Nb2TaTi (No. 225) / r2SCAN meta-GGA / bulk modulus 155 GPa
(SF3)(BF4) (Pnma) / optB86b-vdW / density 2.52 g/cm³ / energy above competing phases -49 meV/atom
L12 Ni3Ge (No. 221) / r2SCAN meta-GGA / density 9.37 g/cm³ / energy above competing phases -37 meV/atom / cohesive energy 4.70 eV/atom / states at Fermi level 0.53 per eV per atom
MnAl2O4 (P4122) / r2SCAN+U / shear modulus 110 GPa / Young's modulus 280 GPa [observed: MnAl2O4 (Fd-3m): shear modulus 88.7 GPa (single crystal, Brillouin scattering)]